Calculated properties

When unstrained MnO2 (P42/mnm) is measured, the volume is 9.25 Å³/atom (diffraction). Calculations on MnO₂ [P4₂nm, no. 102] (uniaxially strained by -0.5% along [110]) with r²SCAN yield an atomic volume of 9 Å^3/atom.

Calculations on Si2CGe [Pmm2] with GGA-PBE yield a unit cell dimension a of 3.451 Å, a lattice constant b of 3.583 Å, a unit-cell edge length c of 5.113 Å, a ρ of 3.699 g cm⁻³ and an average nearest-neighbour interatomic distance of 2.096 Å.

Calculations on ordered Hf₀.₂₅Ti₀.₇₅O₂ [C222, no. 21] with GGA-PBEsol yield a unit cell dimension a of 5.398 Å, a lattice constant b of 9.840 Å, a unit-cell edge length c of 5.403 Å, a ρ of 5.208 g cm⁻³ and an average nearest-neighbour interatomic distance of 1.937 Å.

Calculations on VNb2CN2 [P-3m1] with GGA-PBE yield a magnetic moment of 0.1 μ_B/atom.